TiSeTe (No. 164); HSE06; theoretical band gap 0.00 eV
rhombohedral double perovskite TaBiBa2O6; TASK; theoretical band gap 3.45 eV; vs measured: TaBiBa2O6 (R-3): band gap 3.2 eV (film, 40 nm, optical absorption)
SrPbTe2 (R-3m), on the lattice of SrCaTe2; HSE06; theoretical band gap 2.12 eV
ordered AlP0.25Sb0.75 (No. 121); LDA; theoretical band gap 1.02 eV
Mo2Si (I4/mmm); rVV10; theoretical band gap 0.00 eV
ZnAgAsO4 (No. 82); HSE06; theoretical band gap 2.79 eV
PtFe3 (R-3m); SOGGA; theoretical band gap 0.00 eV
CsHSe (No. 11); r2SCAN; theoretical band gap 3.19 eV
sodium scandium silver chloride NaScAg2Cl6 (No. 146); HSE06; theoretical band gap 4.38 eV
Zr3SnO8 (I-42m); r2SCAN; theoretical band gap 4.46 eV
MgTiN2 (R-3m); HSE06; theoretical band gap 1.30 eV
ordered Sc0.5Al0.5N (No. 156), -0.8% equibiaxial strain in (0001); RS-DDH; theoretical band gap 4.42 eV
SnSi2Ge3 (No. 119), +2% [001] uniaxial strain; LC-ωPBE; theoretical band gap 4.93 eV
Cd3Hg3SeTe5 (No. 156); HSE06; theoretical band gap 0.20 eV
cobalt bismuth oxide CoBi2O6 (No. 162); HSE06 (remark: doubtful); theoretical band gap 1.03 eV
beryllium lead zinc sulfide BePbZn2S4 (No. 121), with the lattice vectors of BeHgZn2S4; LDA; theoretical band gap 0.40 eV
aluminum hydride AlH3 (No. 167); GW (G0W0 from PBEsol); theoretical band gap 4.36 eV; vs measured: optical gap 3.72 eV (powder, UV-vis diffuse reflectance absorption edge)
NbFr2SeCl5 (No. 107), +1.5% [001] uniaxial strain; r2SCANh; theoretical band gap 2.60 eV
Cr-Zn-Al compound CrZnAl2 (No. 119), with the lattice vectors of WZnAl2; HSE06; theoretical band gap 0.00 eV
ordered Sn0.75Ge0.25Se2 (No. 10); MS0; theoretical band gap 0.18 eV
Lu-Zr-Zn-Cd compound LuZrZnCd (No. 139); r2SCAN; theoretical band gap 0.00 eV
Cd3S2Se (No. 71); HSE06; theoretical band gap 0.70 eV
cadmium platinum silicide Cd2Pt3Si (No. 166); HISS; theoretical band gap 0.00 eV
Sn4HfS6Se4 (No. 156), (0001) biaxial strain, ε_∥ = +1.5%, ε_⊥ = 0; DSH; theoretical band gap 1.39 eV
Ta-In compound TaIn (No. 198); WC; theoretical band gap 0.00 eV
Ag-La-Zn-In compound AgLaZnIn2 (No. 107); HSE06; theoretical band gap 0.00 eV
potassium niobium oxide KNbO3 (No. 148); HSE06; theoretical band gap 5.51 eV
lutetium copper germanide LuCuGe (No. 194), with the lattice vectors of LuCuSi; PBEsol+D3(BJ); theoretical band gap 0.00 eV
ordered Ba0.5Sr0.5Al2O4 (No. 162); GW (G0W0 from r2SCAN); theoretical band gap 6.99 eV
PtRbO6Cl (No. 149), +1% [0001] uniaxial strain; HSE06; theoretical band gap 3.26 eV
LaSeO3F (P-1); evGW0@r2SCAN; theoretical band gap 7.46 eV
barium yttrium oxide Ba2Y2O5 (No. 12); Hartree-Fock; theoretical band gap 12.14 eV